ordered CdSe$_{0.5}$S$_{0.5}$ [P$\bar{4}$m2], vacancy on the Cd sublattice (VCd), defect formation energy minimized over growth conditions by r2SCAN+rVV10 with HSE06 band edges -> formation energy with Fermi level at valence band top (charge +4) 2.31 eV, formation energy with Fermi level at valence band top (charge +2) 1.56 eV, formation energy with Fermi level at valence band top (charge +1) 2.50 eV, formation energy with Fermi level at valence band top (charge 0) 2.31 eV, formation energy with Fermi level at valence band top (charge -1) 2.78 eV, formation energy with Fermi level at valence band top (charge -2) 3.90 eV
BaIr2In9 [P6/mmm], neutral Ba vacancy, Ba-rich by r2SCAN -> defect formation energy 2.30 eV
Ag$_4$K$_2$S$_3$ [C2/m], vacancy on the Ag sublattice (VAg), 4i site at (0.49, 0, 0.62), under the growth conditions most favorable for the defect by r2SCAN with HSE06 band edges -> formation energy with Fermi level in mid gap -0.04 eV
F$_6$NiSr [R$\bar{3}$m] by r2SCAN -> volume 12.1 Å³ per atom [observed: volume = 12.02 Å³/atom (diffraction)]
gallium arsenide, Ag-for-Ga substitution (AgGa), defect formation energy minimized over growth conditions by r2SCAN with HSE06 band edges (remark: further charges may be stable) -> formation energy with Fermi level in mid gap 1.42 eV
Ag$_3$S$_4$Sb [I$\bar{4}$2m], (001)-oriented surface, outermost layer a half-occupied layer of Ag, subsurface 2 S, from the bulk band edges by HSE06 -> ionization potential 5.85 eV
MgAl2S4 [R-3m], Mg on Al's site by r2SCAN+rVV10 with HSE06 band edges (remark: further charges may be stable) -> emission width at 300 K (electron capture at charge 0) 0.43 eV
Pd$_3$Rb$_2$Se$_4$ [Fddd], vacancy on the Se sublattice (VSe), defect formation energy minimized over growth conditions by r2SCAN+rVV10 with HSE06 band edges (remark: further charges may be stable) -> formation energy with Fermi level in mid gap 1.19 eV
InNa$_3$O$_8$P$_2$ [C2/m], (111)-oriented surface, outermost layer a half-occupied layer of Na, subsurface O, from the bulk band edges by HSE06 -> ionization potential 7.25 eV
Ni$_2$O$_8$SrV$_2$ [I4$_1$cd], (110)-oriented surface, outermost layer a half-occupied layer of O, subsurface O (out of NiV$_2$O$_4$), NiV$_2$O$_3$ (out of NiV$_2$O$_4$), a half-occupied layer of O, O, Sr$_2$Ni$_2$O$_2$, O and 2 O by r2SCAN+U -> outer atoms move out from slab middle (O) -0.16 Å
Pt2SnS6 [C2/m], Sm on Pt's site, in the growth that favours it most by r2SCAN+rVV10 with HSE06 band edges (remark: further charges may be stable) -> formation energy with Fermi level in mid gap 1.91 eV
triclinic bismuth niobate, F-for-O substitution (FO), 2i site at (0.46, 0.17, 0.86), under the growth conditions most favorable for the defect by r2SCAN with HSE06 band edges (remark: further charges may be stable) -> formation energy with Fermi level at valence band top (charge +1) -2.27 eV, formation energy with Fermi level at valence band top (charge 0) 1.04 eV
magnesium orthotellurate [R$\bar{3}$], C-for-O substitution (CO), at (0.03, 0.2, 0.4), Wyckoff 18f, defect E$_{form}$ minimized over allowed chemical potentials by r2SCAN with HSE06 band edges (remark: further charges may be stable) -> formation energy with Fermi level in mid gap 7.03 eV
BaO$_3$ [Aea2], (011)-oriented surface, outermost layer a half-occupied layer of Ba, subsurface a half-occupied layer of O and O, from the bulk band edges by HSE06 -> ionization potential 4.24 eV
monoclinic gallium oxide, Al–In defect pair (AlGa–InGa) by HSE06 -> binding energy (positive if they attract) (Al_Ga(0) + In_Ga(0) → Al_Ga–In_Ga(0)) 0.03 eV
potassium beryllium phosphate [Pna2$_1$], vacancy on the K sublattice (VK), defect formation energy minimized over growth conditions by r2SCAN with HSE06 band edges (remark: further charges may be stable) -> formation energy with Fermi level in mid gap -0.68 eV